GGA-PBE run on ThCr2Si2-type BaNi2As2 finished: calculated density = 6.597 g cm⁻³, average nearest-neighbour interatomic distance = 2.582 Å, lattice parameter along the a axis = 4.139 Å, c-axis lattice parameter = 11.89 Å, avg. NN distance at the Ba site (16 neighbors) = 3.536 Å; vs measured: a = 4.144, c = 11.656 Å (single crystal, 250 K, single-crystal X-ray diffraction)
LDA run on In2BP2As (P-3m1) finished: calculated density = 6.131 g cm⁻³, average nearest-neighbour interatomic distance = 2.591 Å, lattice parameter along the a axis = 3.108 Å, c-axis lattice parameter = 12.22 Å, avg. NN distance at the B site (6 neighbors) = 2.124 Å
GGA-PBE run on IrPdGe2 (Pmc2_1) finished: calculated density = 11.35 g cm⁻³, average nearest-neighbour interatomic distance = 2.493 Å, lattice parameter along the a axis = 3.673 Å, b = 6.305 Å, c-axis lattice parameter = 5.611 Å, avg. NN distance at the Pd site (10 neighbors) = 2.764 Å
GGA-PBE run on SrAu4CTe (R3m) finished: calculated density = 11.00 g cm⁻³, average nearest-neighbour interatomic distance = 2.553 Å, lattice parameter along the a axis = 3.968 Å, c-axis lattice parameter = 33.71 Å, d_avg (Au site to first-shell neighbours) = 3.240 Å
PBE+D3(BJ) run on NbW2TiSe8 (P3m1) finished: calculated density = 7.708 g cm⁻³, average nearest-neighbour interatomic distance = 2.553 Å, lattice parameter along the a axis = 3.352 Å, c-axis lattice parameter = 25.25 Å, avg. NN distance at the Ti site (6 neighbors) = 2.536 Å
GGA-PBE run on GeTe (P63/mmc) finished: calculated density = 5.989 g cm⁻³, average nearest-neighbour interatomic distance = 3.031 Å, lattice parameter along the a axis = 4.192 Å, c-axis lattice parameter = 7.296 Å, d_min(Ge–any atom) = 3.031 Å; vs measured: GeTe (R3m): density 6.14 g/cm³
GGA-PBEsol run on YNbO4 (P-4m2) finished: calculated density = 6.041 g cm⁻³, average nearest-neighbour interatomic distance = 2.088 Å, lattice parameter along the a axis = 3.555 Å, c-axis lattice parameter = 5.346 Å, avg. NN distance at the Y site (8 neighbors) = 2.322 Å; vs measured: YNbO4 (β-fergusonite, C2/c): density 5.57 g/cm³ (calculated from cell)
r²SCAN run on Hf3Nb2O10 (I4/mmm) finished: calculated density = 9.305 g cm⁻³, average nearest-neighbour interatomic distance = 2.166 Å, lattice parameter along the a axis = 3.552 Å, c-axis lattice parameter = 24.93 Å, avg. NN distance at the Nb site (8 neighbors) = 2.161 Å
GGA-PBE run on LiGeSi (R3m) finished: calculated density = 3.105 g cm⁻³, average nearest-neighbour interatomic distance = 2.524 Å, lattice parameter along the a axis = 3.871 Å, c-axis lattice parameter = 13.31 Å, avg. NN distance at the Li site (8 neighbors) = 2.797 Å
GGA-PBEsol run on MgHgSeTe (R3m) finished: calculated density = 5.878 g cm⁻³, average nearest-neighbour interatomic distance = 2.677 Å, lattice parameter along the a axis = 4.436 Å, c-axis lattice parameter = 21.46 Å, avg. NN distance at the Mg site (4 neighbors) = 2.676 Å
GGA-PBE run on AgCuAl (R3m) finished: calculated density = 7.221 g cm⁻³, average nearest-neighbour interatomic distance = 2.624 Å, lattice parameter along the a axis = 2.866 Å, c-axis lattice parameter = 19.24 Å, avg. NN distance at the Al site (12 neighbors) = 2.769 Å
GGA-PBEsol run on IrAg2NiAl4 (Pmm2) finished: calculated density = 8.147 g cm⁻³, average nearest-neighbour interatomic distance = 2.572 Å, lattice parameter along the a axis = 2.808 Å, b = 4.292 Å, c-axis lattice parameter = 9.718 Å, avg. NN distance at the Ag site (8 neighbors) = 2.757 Å
GGA-PBE run on BiNb2SbS4 (P-3m1) finished: calculated density = 6.201 g cm⁻³, average nearest-neighbour interatomic distance = 2.567 Å, lattice parameter along the a axis = 3.385 Å, c-axis lattice parameter = 17.40 Å, avg. NN distance at the Sb site (2 neighbors) = 2.766 Å
GGA-PBEsol run on SrCaTiSnO6 (P4mm) finished: calculated density = 5.170 g cm⁻³, average nearest-neighbour interatomic distance = 2.078 Å, lattice parameter along the a axis = 3.958 Å, c-axis lattice parameter = 7.999 Å, avg. NN distance at the Ca site (12 neighbors) = 2.849 Å
GGA-PBEsol run on TiSiO4 (Cmmm) finished: calculated density = 4.249 g cm⁻³, average nearest-neighbour interatomic distance = 1.826 Å, lattice parameter along the a axis = 6.239 Å, b = 6.294 Å, c-axis lattice parameter = 2.786 Å, avg. NN distance at the Ti site (6 neighbors) = 1.939 Å
GGA-PBEsol run on C15 ScFe2 finished: calculated density = 6.444 g cm⁻³, average nearest-neighbour interatomic distance = 2.565 Å, lattice parameter along the a axis = 6.861 Å, avg. NN distance at the Sc site (16 neighbors) = 2.876 Å; vs measured: a = 7.039 Å (diffraction)
GGA-PBEsol run on TaNb2C3 (Cmmm) finished: calculated density = 10.16 g cm⁻³, average nearest-neighbour interatomic distance = 2.215 Å, lattice parameter along the a axis = 4.440 Å, b = 13.36 Å, c-axis lattice parameter = 4.440 Å, avg. NN distance at the C site (6 neighbors) = 2.223 Å
GGA-PBE run on B20 CoSi (P2_13), -1% biaxial strain in the (001) plane finished: calculated density = 6.731 g cm⁻³, average nearest-neighbour interatomic distance = 2.308 Å, distance from cobalt to the closest atom in its first coordination shell = 2.308 Å, first-shell Co bond distance (max.) = 2.730 Å, lattice strain perpendicular to the (001) planes = 0.824 %; vs measured: unstrained CoSi (P213): density 6.56 g/cm³ (300 K)
GGA-PBEsol run on PtIrSi (F-43m) finished: calculated density = 15.53 g cm⁻³, average nearest-neighbour interatomic distance = 2.434 Å, lattice parameter along the a axis = 5.621 Å, avg. NN distance at the Ir site (4 neighbors) = 2.434 Å
GGA-PBE run on niningerite (MgS) finished: calculated density = 2.617 g cm⁻³, average nearest-neighbour interatomic distance = 2.615 Å, lattice parameter along the a axis = 5.230 Å, avg. NN distance at the S site (6 neighbors) = 2.615 Å; vs measured: density 2.7 g/cm³, a = 5.203 Å (powder, X-ray diffraction)
GGA-PBE run on TiMo2N3 (P6_3/mmc) finished: calculated density = 7.851 g cm⁻³, average nearest-neighbour interatomic distance = 2.157 Å, lattice parameter along the a axis = 2.859 Å, c-axis lattice parameter = 16.84 Å
GGA-PBEsol run on rock-salt LiI, -3% biaxial strain in the (001) plane finished: calculated density = 4.510 g cm⁻³, average nearest-neighbour interatomic distance = 2.863 Å, distance from lithium to the closest atom in its first coordination shell = 2.863 Å, first-shell Li bond distance (max.) = 3.006 Å, lattice strain perpendicular to the (001) planes = 1.872 %; vs measured: unstrained LiI (cubic, Fm-3m): density 4.076 g/cm³
GGA-PBEsol run on CaSnNCl (R3m) finished: calculated density = 4.266 g cm⁻³, average nearest-neighbour interatomic distance = 2.474 Å, lattice parameter along the a axis = 3.499 Å, c-axis lattice parameter = 22.93 Å, avg. NN distance at the Ca site (6 neighbors) = 2.564 Å
GGA-PBEsol run on BaHgO2 (P3_121) finished: calculated density = 7.873 g cm⁻³, average nearest-neighbour interatomic distance = 2.159 Å, lattice parameter along the a axis = 6.021 Å, c-axis lattice parameter = 7.454 Å, avg. NN distance at the Hg site (4 neighbors) = 2.282 Å
GGA-PBEsol run on RuMoWTiO8 (Pm) finished: calculated density = 7.175 g cm⁻³, average nearest-neighbour interatomic distance = 1.930 Å, lattice parameter along the a axis = 4.768 Å, b = 2.847 Å, c-axis lattice parameter = 9.493 Å, cell angle beta (conventional cell) = 91.18 deg
GGA-PBE run on NaTaO3 (Cmcm) finished: calculated density = 4.871 g cm⁻³, average nearest-neighbour interatomic distance = 1.977 Å, lattice parameter along the a axis = 7.182 Å, b = 8.342 Å, c-axis lattice parameter = 5.734 Å, avg. NN distance at the Na site (4 neighbors) = 2.309 Å; vs measured: NaTaO3 (Pnma): density 7.127 g/cm³ (single crystal)
GGA-PBEsol run on KAlNb2O6 (I-42m) finished: calculated density = 4.979 g cm⁻³, average nearest-neighbour interatomic distance = 2.016 Å, lattice parameter along the a axis = 5.455 Å, c-axis lattice parameter = 7.796 Å, avg. NN distance at the Al site (4 neighbors) = 1.927 Å
GGA-PBE run on PdAgNiIn (P3m1) finished: calculated density = 9.665 g cm⁻³, average nearest-neighbour interatomic distance = 2.684 Å, lattice parameter along the a axis = 3.014 Å, c-axis lattice parameter = 8.467 Å, avg. NN distance at the Ni site (12 neighbors) = 2.840 Å
GGA-PBEsol run on B2AlAs3 (Imm2) finished: calculated density = 4.612 g cm⁻³, average nearest-neighbour interatomic distance = 2.138 Å, lattice parameter along the a axis = 3.548 Å, b = 10.77 Å, c-axis lattice parameter = 5.153 Å, d_avg (As site to first-shell neighbours) = 2.109 Å
GGA-PBEsol run on ZnBi2SnO6 (R3) finished: calculated density = 8.662 g cm⁻³, average nearest-neighbour interatomic distance = 2.093 Å, lattice parameter along the a axis = 5.712 Å, c-axis lattice parameter = 14.21 Å, avg. NN distance at the Zn site (6 neighbors) = 2.142 Å
PBE+D3(BJ) run on Al2B4N5As (P-3m1) finished: calculated density = 2.909 g cm⁻³, average nearest-neighbour interatomic distance = 1.825 Å, lattice parameter along the a axis = 2.540 Å, c-axis lattice parameter = 24.73 Å, avg. NN distance at the As site (12 neighbors) = 2.784 Å
GGA-PBEsol run on cubic perovskite SrNbO3 (Pm-3m) finished: calculated density = 5.874 g cm⁻³, average nearest-neighbour interatomic distance = 2.172 Å, lattice parameter along the a axis = 4.012 Å, avg. NN distance at the Nb site (6 neighbors) = 2.006 Å; vs measured: a = 4.023 Å (cubic perovskite)